Computed values

[MACE-MPA-0 (machine-learned potential)] ordered Ga0.25Al0.75N [P3m1], biaxially strained by +3% in the (0001) plane: volume = 11 Å³/atom
[DFT (PBE)] L12 TiPt3 [Pm-3m]: volume = 15 Å³/atom; vs experimental value: volume 14.80 Å³/atom (diffraction)
[rev-vdW-DF2] CuO [P4/nmm]: volume = 12 Å³/atom; vs experimental value: CuO (C2/c): volume 10.13 Å³/atom (diffraction)
[SevenNet-l3i5 (machine-learned potential)] ordered LiTa0.5Nb0.5O3 [R3], biaxially strained by +0.75% in the (0001) plane: volume = 12 Å³/atom
[DFT (PBEsol)] SrPbTi2O6 [I-42m], biaxially strained by +1% in the (001) plane: volume = 12 Å³/atom
[MACE-MPA-0 (machine-learned potential)] Li2CdSiO4 [C2221], +1% uniaxial deformation along [001]: volume = 12 Å³/atom; vs experimental value: unstrained Li2CdSiO4 (Pnma): volume 11.11 Å³/atom (diffraction)
[EAM (force field)] Fe2PtNi9 [Cmmm], +1.6% uniaxial deformation along [100]: volume = 11 Å³/atom
[GFN1-xTB (tight binding)] ordered Ge0.625Si0.375 [Cm]: volume = 23 Å³/atom
[AM05] rutile-type WO2: volume = 11 Å³/atom; vs experimental value: WO2 (P21/c): volume 11.09 Å³/atom (diffraction)
[optB86b-vdW] NbWS4 [P-6m2]: volume = 19 Å³/atom
[r2SCAN meta-GGA] antiperovskite Cr3GaN: volume = 11 Å³/atom
[SevenNet-0 (machine-learned potential)] Ge3N2P2 [Pm], biaxially strained by +1% in the (001) plane: volume = 17 Å³/atom
[DFT (PBEsol)] beta-AgBiSe2: volume = 24 Å³/atom; vs experimental value: volume 24.77 Å³/atom (diffraction)
[PET-OMAD-S (machine-learned potential)] Hf6CoBi2 [P-62m], +3% biaxial strain in the (0001) plane: volume = 21 Å³/atom
[DFT (PBEsol)] CoP4 [Immm]: volume = 14 Å³/atom
[PBE+D3(BJ)] ordered In0.625Ga0.375Se0.625S0.375 [Pm]: volume = 26 Å³/atom